First-principles data

W4Nb5 [#139], -0.5% (001) biaxial strain by OFR2 -> volume 16.6 Å³/atom
SnCu2Te3 [#8], Imm2 configuration by DFT (PBEsol) -> volume 28.0 Å³/atom
SnAl2ZnN4 [#6], Pm atomic arrangement with 62% mixed pairs by HSE06 hybrid DFT -> volume 11.9 Å³/atom
In4GaN5 [I-4m2] by r2SCAN meta-GGA -> volume 14.7 Å³/atom
Y4SeS2 [#166] by r2SCAN+D3(BJ)-ATM -> volume 23.9 Å³/atom
SnTi2Pb3O9 [#8], uniaxial strain ∥ [001]: -1.5% by r2SCAN meta-GGA -> volume 12.9 Å³/atom
MgO4 [#10] by DFT-LDA (remark: doubtful: it relaxed to a cell whose proportions differ from the given one's by over 8%) -> volume 10.1 Å³/atom
Bi2Ca2Sr2Se [#139], under an applied pressure of 2 GPa by WC -> volume 33.0 Å³/atom
SnMg6O8 [#225] by vdW-DF-cx -> volume 10.8 Å³/atom
Ni4HfS4 [#121] by AM05 -> volume 16.1 Å³/atom
CdZn5SiO8 [#71] by r2SCAN meta-GGA -> volume 10.6 Å³/atom
TcF6 [P-31m] by r2SCAN+D3(BJ) -> volume 13.1 Å³/atom
NiLuO3 [#62] by r2SCAN meta-GGA -> volume 10.2 Å³/atom [experimental value: NiLuO3 (P21/c): volume = 10.31 Å³/atom (diffraction)]
Pd3Ru2Co [#155] by SevenNet-0 (machine-learned potential) -> volume 14.2 Å³/atom
Al5Co2Ti [#139] by HSE06 hybrid DFT -> volume 13.5 Å³/atom
C9H11NO3 [#1], under an applied pressure of 1 GPa by r2SCAN+D3(BJ) -> volume 8.4 Å³/atom [experimental value: C9H11NO3 (P1) at ambient pressure: volume = 9.32 Å³/atom (173 K, diffraction)]
TaZrTiSe6 [#156], -3% (0001) biaxial strain by rVV10 -> volume 22.7 Å³/atom
Mg2HgZn2S5 [I-4m2] by PET-OMat-S+D3(BJ) (machine-learned potential) -> volume 21.8 Å³/atom
cubic NbScPb2O6 by PET-OMat-S (machine-learned potential) -> volume 13.9 Å³/atom
MoMgF6 [#163], +1.6% (0001) biaxial strain by CHGNet 0.3.0 (machine-learned potential) -> volume 14.1 Å³/atom
chalcopyrite SnZnP2, -1% (001) biaxial strain by PBEsol+D3(BJ) -> volume 21.4 Å³/atom
VGe2 [#180] by r2SCAN meta-GGA -> volume 14.4 Å³/atom
Na2SiS3 [#12] by HSE06 hybrid DFT -> volume 22.8 Å³/atom
Ca2ZnO3 [P-3m1] by DFT-LDA -> volume 11.7 Å³/atom